With DFT-r2SCAN, we obtain for ZnCu2Y [Pnma] a cell volume per atom of 16.6 Å³/atom. In experiments on SiC (Cmc21), the volume is 10.35 Å³/atom (292 K, diffraction). Calculations on SiC [Cmc21] with DFT-PBEsol yield a cell volume per atom of 10.4 Å³/atom. Calculations on IrPdTe3 [Cmc21] with DFT-PBEsol yield a cell volume per atom of 22.8 Å³/atom. With HISS, we obtain for K3H2Cl [P-3m1] a cell volume per atom of 25.7 Å³/atom. With vdW-DF-C09, we obtain for HfSc3Mg2 [P4/mmm] a cell volume per atom of 22.7 Å³/atom. With DFT-r2SCAN, we obtain for HfSc3C2S2 [P3m1] a cell volume per atom of 15.2 Å³/atom. With DFT-r2SCAN, we obtain for Ba2Ag2AsSb [P-6m2] a cell volume per atom of 29.9 Å³/atom. Calculations on SnGe2C3Si2 [P1] with DFT-r2SCAN yield a cell volume per atom of 14.3 Å³/atom.